Compound & Symmetry & Case & experimental value & Theory & Calculated VBM–CBM gap [eV] \\
\hline
SnTaMoSe6 & P3m1 & - & - & rev-vdW-DF2 & 0.0 \\
AlGa$_5$N$_3$Sb$_3$ & Pm, #6 & +1% biaxial strain in the (010) plane & - & DFT (PBE) & 0.0 \\
K$_2$NbO$_6$Ta & P4/mmm, #123 & +1% biaxial strain in the (110) plane, other dimensions held & unstrained KTa0.5Nb0.5O3 (alloy): band gap = 3.6 eV & HSE06@PBE & 3.4 \\
B20 PtAl & P213 & at 12 GPa & PtAl (P213) at ambient pressure: band gap = 0 eV (a metal, no gap) & DFT (r2SCAN) & 0.0 \\